Computed values

Experimentally, NbC (Fm-3m) at ambient pressure has a volume of 11.16 Å³/atom (diffraction). According to RPBE, B1 NbC (at 4.5 gigapascals) has a mean atomic volume of 11.2 A^3/atom. At the GGA-PBEsol level, rhombohedral Al2BiLaO6 [R32] (-1% biaxial strain parallel to (0001)) shows a mean atomic volume of 10.6 A^3/atom. According to PET-OMat-S (machine-learned potential), trigonal NbTaN2 [P3m1] (at 10 gigapascals) has a mean atomic volume of 12.8 A^3/atom. At the SevenNet-l3i5 (machine-learned potential) level, trigonal Al2NP [P3m1] (-0.75% biaxial strain parallel to (0001)) shows a mean atomic volume of 14.5 A^3/atom. At the MACE-MPA-0 (machine-learned potential) level, monoclinic SnCSi2O8 [C2] (-2.25% biaxial strain parallel to (001)) shows a mean atomic volume of 12.3 A^3/atom. At the GGA-PBEsol level, rhombohedral ZnCdTe2 [R3m] shows a mean atomic volume of 30.8 A^3/atom. According to r²SCAN, hexagonal Ni2AsBr [P-6m2] (at 5 gigapascals) has a mean atomic volume of 15.6 A^3/atom. According to GGA-PBE, orthorhombic W3HfS4O4 [Cmmm] (-1.5% biaxial strain parallel to (001)) has a mean atomic volume of 15.0 A^3/atom. At the GGA-PBE level, TiMoN2 [P-6m2] (-1.2% uniaxial strain along [1-100]) shows a mean atomic volume of 9.8 A^3/atom. Experimentally, unstrained InP (F-43m) has a volume of 25.27 Å³/atom (diffraction). At the Vashishta (force field) level, zinc-blende InP [F-43m] (+0.75% uniaxial strain along [110]) shows a mean atomic volume of 25.3 A^3/atom. According to SevenNet-l3i5 (machine-learned potential), tetragonal SnPbCs2Br6 [I4/mmm] has a mean atomic volume of 42.2 A^3/atom. At the GGA-PBE level, tetragonal MoReO6 [P4/mmm] (at 7.5 gigapascals) shows a mean atomic volume of 13.4 A^3/atom. According to GGA-PBEsol, LaScTa2O8 [Cm] (+0.75% biaxial strain in the (001) plane) has a mean atomic volume of 13.4 A^3/atom. According to PET-OMat-S (machine-learned potential), Rb2Sn2Cl3I3 [Pmmm] (at 0.5 GPa) has a mean atomic volume of 41.2 A^3/atom. According to r²SCAN, trigonal Zn8S5Se3 [P3m1] has a mean atomic volume of 20.7 A^3/atom. According to GGA-PBEsol, monoclinic In4Au [C2/m] (uniaxial strain ε = +0.8% along [010]) has a mean atomic volume of 24.2 A^3/atom.